Simulation summary

formula	space group	method	result	experimental value
V$_6$RhGa	Pm$\bar{3}$, cubic	r2SCAN meta-GGA	ρ$_{ph}$(300 K) along the best-conducting direction (r2SCAN) 97.47 μΩ cm; resistivity anisotropy ρ$_{max}$/ρ$_{min}$ (r2SCAN) 1; phonon-limited resistivity at 77 K from the Ziman formula (r2SCAN) 10.31 μΩ cm; temperature coefficient of the phonon-limited resistivity at room temperature in r2SCAN 0.385 % per K; r2SCAN Drude scattering time τ at room temperature 6.1 fs; r2SCAN plasma frequency 2.88 eV	-
NbN	P$\bar{6}$2m, hexagonal	r2SCAN meta-GGA	ρ$_{ph}$(300 K) along the best-conducting direction (r2SCAN) 13.70 μΩ cm; resistivity anisotropy ρ$_{max}$/ρ$_{min}$ (r2SCAN) 1.12; phonon-limited electrical resistivity at 77 K from the Ziman formula 0.94 μΩ cm; temperature coefficient of the phonon-limited resistivity at room temperature in r2SCAN 0.46 % per K; r2SCAN Drude scattering time τ at room temperature 37.0 fs; r2SCAN plasma frequency 3.05 eV	NbN (Fm-3m): plasma energy 7.17 eV (film, 295 K, Drude-Lorentz fit to published optical spectra)
half-Heusler MgPdSb	-	r2SCAN meta-GGA	ρ$_{ph}$(300 K) along the best-conducting direction (r2SCAN) 10.36 μΩ cm; resistivity anisotropy ρ$_{max}$/ρ$_{min}$ (r2SCAN) 1; phonon-limited resistivity at 77 K from the Ziman formula (r2SCAN) 1.82 μΩ cm; temperature coefficient of the phonon-limited resistivity at room temperature in r2SCAN 0.36 % per K; r2SCAN Drude scattering time τ at room temperature 12.0 fs; r2SCAN plasma frequency 6.28 eV	-
NaHg$_2$	P6/mmm, hexagonal	r2SCAN meta-GGA	ρ$_{ph}$(300 K) along the best-conducting direction (r2SCAN) 19.54 μΩ cm; resistivity anisotropy ρ$_{max}$/ρ$_{min}$ (r2SCAN) 1.26; phonon-limited resistivity at 77 K from the Ziman formula (r2SCAN) 5.58 μΩ cm; temperature coefficient of the phonon-limited resistivity at room temperature in r2SCAN 0.34 % per K; r2SCAN Drude scattering time τ at room temperature 5.1 fs; r2SCAN plasma frequency 6.48 eV	-
Ra$_2$RhH$_4$	I4/mmm, tetragonal	r2SCAN meta-GGA	ρ$_{ph}$(300 K) along the best-conducting direction (r2SCAN) 13.83 μΩ cm; resistivity anisotropy ρ$_{max}$/ρ$_{min}$ (r2SCAN) 6.34; phonon-limited resistivity at 77 K from the Ziman formula (r2SCAN) 3.80 μΩ cm; temperature coefficient of the phonon-limited resistivity at room temperature in r2SCAN 0.393 % per K; r2SCAN Drude scattering time τ at room temperature 23.8 fs; r2SCAN plasma frequency 3.27 eV	-
ThAs	Fm$\bar{3}$m, cubic	r2SCAN meta-GGA	ρ$_{ph}$(300 K) along the best-conducting direction (r2SCAN) 17.45 μΩ cm; resistivity anisotropy ρ$_{max}$/ρ$_{min}$ (r2SCAN) 1; phonon-limited resistivity at 77 K from the Ziman formula (r2SCAN) 3.33 μΩ cm; temperature coefficient of the phonon-limited resistivity at room temperature in r2SCAN 0.35 % per K; electron momentum relaxation time at room temperature (Drude model) 9.7 fs; r2SCAN plasma frequency 5.37 eV	-
L12 YIn$_3$	-	r2SCAN meta-GGA	ρ$_{ph}$(300 K) along the best-conducting direction (r2SCAN) 13.24 μΩ cm; resistivity anisotropy ρ$_{max}$/ρ$_{min}$ (r2SCAN) 1; phonon-limited resistivity at 77 K from the Ziman formula (r2SCAN) 2.61 μΩ cm; temperature coefficient of the phonon-limited resistivity at room temperature in r2SCAN 0.35 % per K; r2SCAN Drude scattering time τ at room temperature 8.6 fs; r2SCAN plasma frequency 6.56 eV	-
ZrNiSi$_3$	Cmmm, orthorhombic	r2SCAN meta-GGA	ρ$_{ph}$(300 K) along the best-conducting direction (r2SCAN) 27.65 μΩ cm; resistivity anisotropy ρ$_{max}$/ρ$_{min}$ (r2SCAN) 2.94; phonon-limited resistivity at 77 K from the Ziman formula (r2SCAN) 4.66 μΩ cm; temperature coefficient of the phonon-limited resistivity at room temperature in r2SCAN 0.382 % per K; r2SCAN Drude scattering time τ at room temperature 12.9 fs; r2SCAN plasma frequency 3.27 eV	-
BaRh	Cmcm, orthorhombic	r2SCAN meta-GGA	ρ$_{ph}$(300 K) along the best-conducting direction (r2SCAN) 13.49 μΩ cm	-
Heusler Ni$_2$ZrIn	Fm$\bar{3}$m, cubic	r2SCAN meta-GGA	ρ$_{ph}$(300 K) along the best-conducting direction (r2SCAN) 44.90 μΩ cm; resistivity anisotropy ρ$_{max}$/ρ$_{min}$ (r2SCAN) 1; phonon-limited resistivity at 77 K from the Ziman formula (r2SCAN) 8.92 μΩ cm; temperature coefficient of the phonon-limited resistivity at room temperature in r2SCAN 0.35 % per K; r2SCAN Drude scattering time τ at room temperature 6.2 fs; r2SCAN plasma frequency 4.20 eV	-
CaRu2P2	I4/mmm	r2SCAN meta-GGA	ρ$_{ph}$(300 K) along the best-conducting direction (r2SCAN) 16.57 μΩ cm; resistivity anisotropy ρ$_{max}$/ρ$_{min}$ (r2SCAN) 1.32; phonon-limited resistivity at 77 K from the Ziman formula (r2SCAN) 2.86 μΩ cm; temperature coefficient of the phonon-limited resistivity at room temperature in r2SCAN 0.38 % per K; r2SCAN Drude scattering time τ at room temperature 14.1 fs; r2SCAN plasma frequency 4.20 eV	-
La$_3$SnC	Pm$\bar{3}$m, cubic	r2SCAN meta-GGA	ρ$_{ph}$(300 K) along the best-conducting direction (r2SCAN) 96.48 μΩ cm; resistivity anisotropy ρ$_{max}$/ρ$_{min}$ (r2SCAN) 1; phonon-limited resistivity at 77 K from the Ziman formula (r2SCAN) 17.67 μΩ cm; temperature coefficient of the phonon-limited resistivity at room temperature in r2SCAN 0.36 % per K; r2SCAN Drude scattering time τ at room temperature 5.6 fs; r2SCAN plasma frequency 3.00 eV	-
NbGa$_3$	I4/mmm, tetragonal	r2SCAN meta-GGA	ρ$_{ph}$(300 K) along the best-conducting direction (r2SCAN) 23.62 μΩ cm; resistivity anisotropy ρ$_{max}$/ρ$_{min}$ (r2SCAN) 1.03; phonon-limited electrical resistivity at 77 K from the Ziman formula 2.97 μΩ cm; temperature coefficient of the phonon-limited resistivity at room temperature in r2SCAN 0.38 % per K; r2SCAN Drude scattering time τ at room temperature 45.0 fs; r2SCAN plasma frequency 2.14 eV	-
B2 VTc	-	r2SCAN meta-GGA	ρ$_{ph}$(300 K) along the best-conducting direction (r2SCAN) 6.05 μΩ cm; resistivity anisotropy ρ$_{max}$/ρ$_{min}$ (r2SCAN) 1; phonon-limited resistivity at 77 K from the Ziman formula (r2SCAN) 0.54 μΩ cm; temperature coefficient of the phonon-limited resistivity at room temperature in r2SCAN 0.40 % per K; r2SCAN Drude scattering time τ at room temperature 27.3 fs; r2SCAN plasma frequency 5.44 eV	-
BaIr$_2$P$_2$	I4/mmm, tetragonal	r2SCAN meta-GGA	ρ$_{ph}$(300 K) along the best-conducting direction (r2SCAN) 35.97 μΩ cm	-
OsIr7Al8	Pm-3m	r2SCAN meta-GGA	ρ$_{ph}$(300 K) along the best-conducting direction (r2SCAN) 1.93 μΩ cm; resistivity anisotropy ρ$_{max}$/ρ$_{min}$ (r2SCAN) 1; phonon-limited resistivity at 77 K from the Ziman formula (r2SCAN) 0.24 μΩ cm; temperature coefficient of the phonon-limited resistivity at room temperature in r2SCAN 0.41 % per K; r2SCAN Drude scattering time τ at room temperature 113.6 fs; r2SCAN plasma frequency 4.73 eV	-